| formula | symmetry | system | method | remark | result | expt. |
|---|---|---|---|---|---|---|
| C54 TiGe2 | - | - | DFT-PBEsol | - | DOS within ~0.2 eV of E_F 0.373 states/eV per atom | - |
| Ba2SnPbO6 | P4/mmm, tetragonal | under biaxial strain of -2% in the (100) plane | DFT-PBEsol | doubtful | DOS within ~0.2 eV of E_F 0.026 states/eV per atom | - |
| cubic NbN | - | - | DFT-PBEsol | - | DOS within ~0.2 eV of E_F 0.433 states/eV per atom; average electron speed at the Fermi level 9.002 10⁵ m/s; Voigt–Reuss–Hill shear modulus 136.9 GPa; VRH Young's modulus 361.8 GPa; second-order elastic constant C11 716.2 GPa; second-order elastic constant C12 146.4 GPa | shear modulus 165 GPa (Voigt average of elastic constants measured by neutron scattering), Young's modulus 400 GPa (sound velocity), C11 608 GPa (295 K, neutron scattering), C12 134 GPa (295 K, neutron scattering) |
| Ba2FeTaO6 | P4/mmm, tetragonal | - | DFT-PBE | not the ground state | DOS within ~0.2 eV of E_F 0.240 states/eV per atom; near-E_F spin polarization -55.01 %; maximum site-projected spin moment 3.489 Bohr magnetons | - |